Simulation summary

At the LDA level, Ti$_{2}$PbBaO$_{6}$ [P4mm, tetragonal] shows a V/N of 12.0 Å³ per atom.

According to PET-OMat-S (machine-learned potential), 8H-SiC ((0001) in-plane biaxial strain of -0.5%) has a V/N of 10.4 Å³ per atom. Measurements on unstrained SiC (8-layer polytype, P63mc) find a volume of 10.34 Å³/atom (diffraction).

According to PET-MAD-S 1.6 (machine-learned potential), ZnSnSb2 [R3m] has a V/N of 31.5 Å³ per atom.

At the PET-OMAD-S (machine-learned potential) level, CuNiLaCa [Amm2, orthorhombic] (uniaxial [001] strain of -3%) (remark: doubtful: it relaxed to a cell whose proportions differ from the given one's by over 8%) shows a V/N of 21.8 Å³ per atom.

According to r2SCAN, W$_{2}$CrCN$_{2}$ [C2, monoclinic] (external pressure of 5 GPa) has a V/N of 9.6 Å³ per atom.

At the PET-MAD-S 1.6 (machine-learned potential) level, La4Cu3Ge [Pmm2] (+2.4% biaxial strain in the (001) plane) shows a V/N of 25.6 Å³ per atom.

At the PBEsol level, CaZnSi [C2/m] shows a V/N of 19.1 Å³ per atom.

According to HSE06, Bi$_{2}$MgF$_{8}$ [C2/m, monoclinic] has a V/N of 14.6 Å³ per atom.

At the PBEsol level, RuMo [Pm$\bar{3}$m, cubic] shows a V/N of 14.6 Å³ per atom.

At the r2SCAN level, NbZr [P4/nmm, tetragonal] shows a V/N of 20.6 Å³ per atom.

At the mBEEF level, SnZnTi$_{2}$ [I4/mmm, tetragonal] shows a V/N of 17.0 Å³ per atom.

According to PET-OMAD-S (machine-learned potential), MgYCu2 [P63/mmc] has a V/N of 18.0 Å³ per atom.

According to GFN1-xTB (tight binding), Ge$_{11}$Si$_{5}$ [P3m1, trigonal] has a V/N of 23.5 Å³ per atom.

According to HSE06, chalcopyrite InCuTe$_{2}$ has a V/N of 30.6 Å³ per atom. Measurements on it find a volume of 29.33 Å³/atom (diffraction).

At the PBEsol level, NiSrSi$_{2}$ [R$\bar{3}$m, rhombohedral] shows a V/N of 18.5 Å³ per atom.

At the r2SCAN+rVV10 level, PbSnGe$_{2}$ [Pmc2$_{1}$, orthorhombic] ((001) in-plane biaxial strain of -0.8%) shows a V/N of 29.4 Å³ per atom.